First-principles data

crystal; symmetry; case; experiment; functional; remark; calculated band gap [eV]
ordered Mo0.5W0.5S2; C2/m; nanosheet, 1 layer; Mo0.5W0.5S2 (alloy, P63/mmc): optical gap = 1.87 eV (1 layer, reflectance contrast at room temperature); PBE+D3(BJ); -; 1.79
3R-MoSSe; -; nanosheet, 2 layers; MoSSe (Janus 1H monolayer, P3m1): optical gap = 1.75 eV (monolayer, 77 K, photoluminescence); LDA; -; 0.88
In2AlGaO6; R3; -; -; PBE0@PBE; -; 4.48
Bi4Sb2Te9; C2/m; nanosheet, 2 layers; -; PBEsol+D3(BJ); -; 0.50
GaP; -; (110) film, about 10 Å thick; -; r2SCAN+D3(BJ); -; 1.22
Ni3O4; Fd-3m; -; -; PBE; -; 0.00
rock-salt PbSe; Fm-3m; (110) surface, 8.6 Å film; bulk PbSe (Fm-3m): band gap = 0.27 eV (powder, diffuse reflectance); PBEsol; -; 1.01
Al2NP; R3m; (11-20) surface, 3.5 Å film; -; HSE06; -; 3.55
Sr6SnGeO2; P4/mmm; -; -; r²SCAN; -; 0.00
GeTe; -; (100) slab, about 12 Å thick; -; PBE; -; 0.35
ordered In0.5Al0.5N; I-42d; (110) surface, 5.0 Å film; In0.5Al0.5N (alloy, wurtzite, P63mc): optical gap = 2.56 eV (film, sputtered on sapphire, degenerate n-type 10^20-10^21 cm-3, Burstein-Moss shifted); HSE06; -; 1.81
Th3Rh3Al2Ga; Amm2; -; -; r2SCAN+rVV10; -; 0.00
ordered Hf0.75Zr0.25S2; P2/m; nanosheet, 2 layers; -; HSE06@PBE; -; 2.00
ordered Al0.75In0.25N; Cmmm; -; -; HSE06; -; 4.19
CsCd4As3; R-3m; -; -; PBEsol; -; 0.00
InGa2Al2As5; R3m; (11-20) surface, 4.1 Å film; -; PBEsol; -; 1.65
monoclinic ZrO2; -; -; band gap = 5.5 eV; PBE0@PBE; -; 6.32
rutile SnO2; P42/mnm; (001) surface, 8.0 Å film; SnO2 (P42/mnm): band gap = 3.5 eV (n-type electrode); HSE06@PBE; -; 2.17
α-cristobalite SiO2; P4_12_12; -; SiO2 (phase not stated): band gap = 8.6 eV (bulk); HSE06@PBE; -; 7.43
NbAs; I4_1md; (110) surface, 3.6 Å film; bulk NbAs (I41md): band gap = 0 eV (a metal, no gap); LDA; -; 0.00
Ga2NP; P3m1; (11-20) surface, 5.3 Å film; -; r²SCAN; -; 1.35
Zr2N2ClBr; R3m; -; -; LDA; -; 1.54
GeSi2C2Sn; P3m1; (11-20) surface, 6.9 Å film; -; LDA; doubtful: the gap is so narrow that the bands may be crossed or inverted; 0.12
Cs4H4Se3SO16; P1; -; -; PBE0@PBE; -; 6.54
Hf3InN4; Pm-3m; -; -; PBE; -; 0.00
Pb2Si2GeC3; Fmm2; -; -; vdW-DF-cx; -; 0.00
SnGeSTe; Cm; (010) surface, 6.3 Å film; -; HSE06@PBE; -; 0.89
R-MnO2; -; (100) surface, 18.1 Å film; bulk MnO2 (β, P42/mnm): band gap = 0.26 eV; LDA; not the ground state; 0.00
HfZrN2I2; R3m; -; -; optB88-vdW; -; 0.79
MgPb3O4; I4mm; sheet, 2 layers; -; HSE06@PBE; -; 3.51
ordered GaTe0.5S0.5; R3m; nanosheet, 4 layers; -; rev-vdW-DF2; -; 0.00
B1 LiCl; -; (110) surface, 9.0 Å film; bulk LiCl (NaCl structure, Fm-3m): band gap = 9.4 eV; PBE+D3(BJ); -; 4.98